brownmillerite Ca2Al2O5 | an estimate of Ce³⁺'s light (r²SCAN+U ΔSCF and a learned potential's force constants, scaled to measurement) | predicted energy of the 5d–4f luminescence of Ce³⁺ 2.47 eV
MgNi8Pt19Ag8 (P-3m1, no. 164) | DFT-r2SCAN | computed band-gap energy 0.0 eV
Ir8Ge7B (Pm, no. 6), (0 1 2) slab, slab: large | DFT-r2SCAN | E_ads of H2O (r2SCAN) -0.32 eV | E_ads of NH3 (r2SCAN) -1.07 eV | E_ads(H2O) − E_ads(NH3) (r2SCAN) 0.76 eV
SmAgTe2 (Pnma) | DFT-HSE06 (remark: 4f levels left out) | computed band-gap energy 0.9 eV
NaAg3Ge2O6 (C2/m, no. 12) | DFT-r2SCAN | E_f -1.3 eV atom⁻¹
AgCuGaBS4 (I-4, no. 82), (1 0 0) slab | r²SCAN+rVV10 | surface energy γ 1.0 J/m²
Hf3N2 (Immm, no. 71) | DFT-r2SCAN | bulk modulus B0 215 GPa
MgZn2Mo2O9 (P21/m, no. 11) | DFT-r2SCAN | shear modulus of elasticity 31 GPa | tensile modulus 77 GPa
Mg5ZnO6 (C2/m, no. 12) | DFT-HSE06 | average volume per atom 9 Å^3/atom
Ba2MgHgP2F2 (P-4m2, no. 115) | r²SCAN+rVV10 | mass density 5.71 g/cm3 | signed distance to the hull of all other phases (positive above) 13 meV atom⁻¹ | crystal binding energy relative to isolated atoms 4.12 eV atom⁻¹
MgZnSi2P4 (I-4, no. 82) | DD-RSH-CAM with spin-orbit coupling | computed band-gap energy 2.2 eV
CrNbO (P4/nmm) | DFT-r2SCAN | max. atomic moment 1.91 μB | magnetisation μ0M 0.00 T | abs((N_↑ − N_↓)/(N_↑ + N_↓)) at EF 0.00 % | energy by which FM order is favored over the best competing order -90 meV per magnetic atom
CsNb4O10 (C2/m, no. 12) | DFT-r2SCAN | average volume per atom 17 Å^3/atom
Ru11ReO47Br (P1) | DFT-HSE06 | computed E_gap with SO coupling 2.92 eV
NaCa3Sn8P8 (R-3m, no. 166) | DFT-r2SCAN | E_f -0.5 eV atom⁻¹
La2Th2UO10 (R-3m, no. 166) | DFT-r2SCAN | signed distance to the hull of all other phases (positive above) 1 meV atom⁻¹
Ac2AlP3 (Pnma, no. 62) | DFT-r2SCAN | E_f -1.4 eV atom⁻¹
Fe7Pd3 (P4/mmm, no. 123) | DFT-r2SCAN | average volume per atom 13 Å^3/atom
ZrTiO4 (P2, no. 3) | DFT-r2SCAN | average volume per atom 11 Å^3/atom
Ga2Al5IrO12 (P-1, no. 2), carriers: electrons | HSE06 with spin-orbit coupling where it matters, at 300 K | conduction-band DOS effective mass from HSE06 0.40 mₑ
BaLuGaSe4 (Pnma, no. 62) | an estimate of Ce³⁺'s light (r²SCAN+U ΔSCF and a learned potential's force constants) | estimated Ce³⁺ Stokes shift 0.20 eV | estimated bandwidth of each component of the Ce³⁺ emission doublet at 300 K 173 meV
corundum-type Mg4Ta2O9 (P-3c1) | DFT-r2SCAN | E_f -3.1 eV atom⁻¹
AlSbO4 (P-421m, no. 113) | DFT-HSE06 | computed minimum vertical gap between the valence and conduction bands 3.62 eV | computed E_gap with SO coupling 3.63 eV
Pd8Zn3Al4Ge (Pm-3m, no. 221), (1 1 0) slab, slab: large | BEEF-vdW, on RPBE's structures | ΔE_ads of H* (DFT, BEEF-vdW) 0.06 eV | CO adsorption energy (BEEF-vdW) -0.49 eV | BEEF-vdW adsorption energy difference E_ads(H) − E_ads(CO) 0.55 eV